sodium aurate (NaAuO<sub>2</sub>) in Cmcm, Mg replacing Au, site fraction 1/8
functional: r2SCAN
calculated max. energy gap near E<sub>F</sub>: 1.454 eV
calculated energy of the lowest unoccupied state relative to the highest occupied state: 0.000 eV

Mg<sub>3</sub>Cd<sub>2</sub>Zn<sub>2</sub>O<sub>7</sub> in Cm, neutral Zn vacancy (site 1 of 2), calculated in a cell of 42 atoms
functional: DD-PBE0
calculated max. energy gap near E<sub>F</sub>: 1.405 eV
calculated energy of the lowest unoccupied state relative to the highest occupied state: 0.821 eV
total magnetic moment per cell: 2 μ_B
maximum local spin moment: 0.741 μ_B

MgZnCo<sub>4</sub>S<sub>8</sub> in F-43m, neutral S vacancy (next to 3 Co and 1 Mg), calculated in a cell of 28 atoms
functional: HSE06
calculated max. energy gap near E<sub>F</sub>: 1.094 eV
calculated energy of the lowest unoccupied state relative to the highest occupied state: 1.094 eV

dirhodium trisulfide (Rh<sub>2</sub>S<sub>3</sub>) in Pbcn
functional: HSE06
calculated max. energy gap near E<sub>F</sub>: 1.176 eV
calculated energy of the lowest unoccupied state relative to the highest occupied state: 1.176 eV
experiment: band gap 0.8 eV (300 K, thermal activation)

CaYO2Cl in C2/m, Br substituting for Cl, 1 in 6
functional: evGW0@r2SCAN
calculated max. energy gap near E<sub>F</sub>: 5.980 eV
calculated energy of the lowest unoccupied state relative to the highest occupied state: 5.980 eV

MgLa2TiO6 in C2/m
functional: EV93
calculated max. energy gap near E<sub>F</sub>: 3.440 eV
calculated energy of the lowest unoccupied state relative to the highest occupied state: 3.440 eV

tetragonal potassium metaniobate, Ni replacing Nb, 16.7% Ni doping
functional: PBEsol
calculated max. energy gap near E<sub>F</sub>: 1.007 eV
calculated energy of the lowest unoccupied state relative to the highest occupied state: 0.000 eV

rutile SnO2 in P42/mnm, Na substituting for Sn, 6.25% Na
functional: PBEsol
remark: doubtful: the moment doesn't fit the electron count, so bands are partly filled on this k-mesh
calculated max. energy gap near E<sub>F</sub>: 0.977 eV
calculated energy of the lowest unoccupied state relative to the highest occupied state: 0.000 eV
experiment: undoped SnO2 (rutile, P42/mnm): band gap 3.6 eV (direct, low temperature)

wurtzite carborundum, Au replacing Si, 6.25% Au doping
functional: MS-B86bl
calculated max. energy gap near E<sub>F</sub>: 1.468 eV
calculated energy of the lowest unoccupied state relative to the highest occupied state: 0.113 eV
experiment: undoped SiC (2H, P63mc): band gap 3.2 eV

Cd4Zn2S3Te3 in P1
functional: MS1
calculated max. energy gap near E<sub>F</sub>: 0.463 eV
calculated energy of the lowest unoccupied state relative to the highest occupied state: 0.463 eV

Ga<sub>4</sub>Al<sub>2</sub>As<sub>5</sub>Sb in P1
functional: MS0
calculated max. energy gap near E<sub>F</sub>: 0.762 eV
calculated energy of the lowest unoccupied state relative to the highest occupied state: 0.762 eV

BaAgF<sub>5</sub> in P-1, Br replacing F (site 2 of 5), site fraction 1/20
functional: HISS
calculated max. energy gap near E<sub>F</sub>: 4.404 eV
calculated energy of the lowest unoccupied state relative to the highest occupied state: 3.202 eV

silver mercuric iodide (Ag<sub>2</sub>HgI<sub>4</sub>) in P-42m
functional: SCAN+rVV10
calculated max. energy gap near E<sub>F</sub>: 1.340 eV
calculated energy of the lowest unoccupied state relative to the highest occupied state: 1.340 eV
experiment: Ag2HgI4 (I-4): band gap 2.45 eV (nanostructure, diffuse reflectance)

Sr3Al2MoO9 in P-3m1
functional: r2SCAN+rVV10
calculated max. energy gap near E<sub>F</sub>: 2.951 eV
calculated energy of the lowest unoccupied state relative to the highest occupied state: 1.662 eV

Ga₂MnWO₈ in Cmmm, neutral interstitial H, cell size N_atoms = 24
functional: SOGGA11-X
remark: doubtful: the run may have ended in a false, metastable or unconverged electronic or spin state
calculated max. energy gap near E<sub>F</sub>: 4.834 eV
calculated energy of the lowest unoccupied state relative to the highest occupied state: 4.834 eV
total magnetic moment per cell: 5 μ_B
maximum local spin moment: 2.999 μ_B

RbNa<sub>2</sub>AcI<sub>6</sub> in R3, neutral Na vacancy (site 2 of 2), calculated in a cell of 30 atoms
functional: HSE06
calculated max. energy gap near E<sub>F</sub>: 4.779 eV
calculated energy of the lowest unoccupied state relative to the highest occupied state: 0.000 eV
total magnetic moment per cell: 1 μ_B
maximum local spin moment: 0.127 μ_B